Computed values

Within HSE06, tetragonal ErF₈Li₂Yb (space group I-4, No. 82) (remark: 4f moments left out) is found to have a magnetization M of 0.25 μB/atom.
Within r²SCAN, monoclinic CuNiO₂ (space group C2/m, No. 12) (magnetic moments in a 120° spiral) is found to have a magnetization M of 0.00 μB/atom.
Within PBEsol, tetragonal Co₄EuP₃ (space group P4/mmm, No. 123) (biaxially strained by -2% in the (001) plane) is found to have a magnetization M of 0.85 μB/atom.
orthorhombic Fe₃MnNiPd₃ (space group Pmm2, No. 25) (biaxially strained by +2.4% in the (001) plane) was studied in r²SCAN, where its magnetization M equals 1.88 μB/atom.
Within PBEsol, tetragonal CoIr (space group I4₁/amd, No. 141) is found to have a magnetization M of 0.40 μB/atom.
Within BLYP, orthorhombic FeMn₄Pd (space group Amm2, No. 38) (remark: doubtful) is found to have a magnetization M of 0.24 μB/atom.
Within HSE06, Fe6CoSi7 (space group P4/mmm) is found to have a magnetization M of 0.07 μB/atom.
rhombohedral GdNaSe₂ (space group R-3m, No. 166) was studied in PBEsol+SOC, where its magnetization M equals 1.74 μB/atom.
Within PBEsol+SOC, Eu2Zn2GeSn (space group P-6m2) is found to have a magnetization M of 2.31 μB/atom.
Within PBEsol, tetragonal InPd₆V (space group P4/mmm, No. 123) (pressurized to 2.5 GPa) is found to have a magnetization M of 0.02 μB/atom.
Within LAK, rhombohedral BiO₃V (space group R3c, No. 161) (cell parameters taken from BiNiO₃) is found to have a magnetization M of 0.40 μB/atom.
tetragonal Fe₂Ge₂Yb (space group I4/mmm, No. 139) (moments aligned ferromagnetically) was studied in PBEsol, where its magnetization M equals 0.45 μB/atom.
Experimentally, CoGeMn2 (F-43m) has a saturation moment per atom of 0.7475 μB (polycrystal, 5 K, SQUID). Within PBEsol+SOC, inverse Heusler CoGeMn₂ (space group F-43m, No. 216) (remark: doubtful) is found to have a magnetization M of 0.75 μB/atom.
tetragonal GaPu (space group I4/mmm, No. 139) was studied in PBEsol+SOC, where its magnetization M equals 2.48 μB/atom.
Within PBEsol, trigonal Au₃CoIn₃Ni₃ (space group P3m1, No. 156) is found to have a magnetization M of 0.02 μB/atom.
Within PBEsol+SOC, tetragonal Fe₂Si₂U (space group I4/mmm, No. 139) (biaxially strained by +0.75% in the (001) plane) (remark: doubtful: the run may have ended in a false, metastable or unconverged electronic or spin state) is found to have a magnetization M of 0.00 μB/atom.